- TiNbO4 (Cmmm): GGA-PBEsol E_f -2.86 eV atom⁻¹
- Ba2BiTaO6 (R-3): GGA-PBEsol calculated density 8.082 g/cc, mean nearest-neighbour (NN) spacing 2.171 Å, lattice parameter along the a axis 6.084 Å, c-axis lattice parameter 14.62 Å, average distance from the Bi site to its 6 nearest neighbors 2.336 Å
- CaSrO4 (C2/m): r2SCAN+D4 average electron effective mass 1.39 m_0
- LuAlO3 (R3c), +1.6% biaxial strain in the (0001) plane: LDA average electron effective mass 0.39 m_0
- SiGe2C (P-6m2): r²SCAN density of electronic states g(E) within roughly 0.2 eV on either side of the Fermi level 0.257 states/eV per atom
- rock-salt ScN: GGA-PBE (remark: without LO-TO splitting) highest-frequency Γ mode without LO–TO splitting 285 cm^-1; vs lab value: ScN (Fm-3m): highest zone-centre phonon = 340.7 cm⁻¹ (film, spectroscopic ellipsometry)
- VMn2Sn (Ama2): revPBE (remark: doubtful) electronic density of states at the Fermi level N(EF) 0.732 states/eV per atom, spin polarisation near the Fermi level 0.12 %, max. atomic spin moment ms 2.124 μB
- Mn2Ir4HgGe (R-3m): r²SCAN total magnetic moment per atom 1.05 μ_B/atom